DFT (PBEsol) predicts that Y6WO12 in R-3 (-2.4% uniaxial strain along [0001]) (remark: without LO-TO splitting) has a top zone-centre optical mode of 801 cm⁻¹.
DFT (r2SCAN) predicts that Cr2InB in P63/mmc (on the lattice of Cr2AlB) (remark: without LO-TO splitting) has a top zone-centre optical mode of 778 cm⁻¹.
DFT (r2SCAN) gives ScPd2Zn3 in P4mm (remark: without LO-TO splitting) a top zone-centre optical mode of 235 cm⁻¹.
PET-OMat-S (machine-learned potential) predicts that MgCd2Hg2Se5 in I-4m2 (remark: without LO-TO splitting) has a top zone-centre optical mode of 280 cm⁻¹.
PET-OMat-S (machine-learned potential) predicts that MnGaGe in P4/nmm (-2.4% biaxial strain in the (100) plane) (remark: without LO-TO splitting) has a top zone-centre optical mode of 280 cm⁻¹.
PBEsol+D3(BJ) gives Ba2MgH6 in Fm-3m (remark: without LO-TO splitting) a top zone-centre optical mode of 1221 cm⁻¹.
DFT (PBEsol) gives ZnIn2 in Cmmm (remark: without LO-TO splitting) a top zone-centre optical mode of 132 cm⁻¹.
DFT (r2SCAN) predicts that LaYCu2Se4 in P-3m1 (remark: without LO-TO splitting) has a top zone-centre optical mode of 326 cm⁻¹.
PET-OMAD-S (machine-learned potential) gives V3Mo2Rh in P4/mmm (remark: without LO-TO splitting) a top zone-centre optical mode of 297 cm⁻¹.
DFT (r2SCAN) gives NiAs-type AlP in P6_3/mmc (at 8 GPa) (remark: without LO-TO splitting) a top zone-centre optical mode of 489 cm⁻¹.
AM05 gives YGaP2 in P-4m2 (remark: without LO-TO splitting) a top zone-centre optical mode of 333 cm⁻¹.
r2SCAN+D3(BJ) gives HfPt2Se5Te in P3m1 (remark: without LO-TO splitting) a top zone-centre optical mode of 231 cm⁻¹.
PET-OMAD-S (machine-learned potential) gives Mo2SiGe in Pmmm (remark: without LO-TO splitting) a top zone-centre optical mode of 355 cm⁻¹.
PET-OMat-S (machine-learned potential) predicts that SrCrF6 in P312 (on the lattice of SrMoF6) (remark: without LO-TO splitting) has a top zone-centre optical mode of 560 cm⁻¹.
DFT (PBEsol) gives HfMoNiSi2 in I-4m2 (on the lattice of HfCoNiSi2) (remark: without LO-TO splitting) a top zone-centre optical mode of 651 cm⁻¹.
PET-OMat-S (machine-learned potential) gives Zn2Cu in P4/nmm (-3.6% biaxial strain in the (001) plane, other dimensions held) (remark: without LO-TO splitting) a top zone-centre optical mode of 239 cm⁻¹.
DFT (PBEsol) gives Cs2PbBr4 in C2/m (-1% biaxial strain in the (010) plane) (remark: without LO-TO splitting) a top zone-centre optical mode of 127 cm⁻¹.
PET-OMAD-S (machine-learned potential) predicts that LiAgIn2Te4 in I-4 (remark: without LO-TO splitting) has a top zone-centre optical mode of 331 cm⁻¹.
DFT (r2SCAN) predicts that ZrMo2SiC4 in P3m1 (-0.5% biaxial strain in the (10-10) plane) (remark: without LO-TO splitting) has a top zone-centre optical mode of 773 cm⁻¹.
hybrid DFT (HSE06) predicts that AgGaCl3Br in P1 (+2% uniaxial strain along [100]) (remark: without LO-TO splitting) has a top zone-centre optical mode of 360 cm⁻¹.
SevenNet-l3i5 (machine-learned potential) predicts that L12 ZrAl3 in Pm-3m (remark: without LO-TO splitting) has a top zone-centre optical mode of 265 cm⁻¹.
DFT (r2SCAN) gives HfHgS2 in P3m1 (remark: without LO-TO splitting) a top zone-centre optical mode of 330 cm⁻¹.
DFT (PBEsol) gives ilmenite-type CaSnO3 (remark: without LO-TO splitting) a top zone-centre optical mode of 601 cm⁻¹.
DFT (r2SCAN) gives MoP in P-6m2 (+0.8% uniaxial strain along [1-100]) (remark: without LO-TO splitting) a top zone-centre optical mode of 409 cm⁻¹. Measurements on unstrained MoP (P-6m2) find a highest zone-centre phonon of 409 cm⁻¹ (single crystal, Raman at room temperature).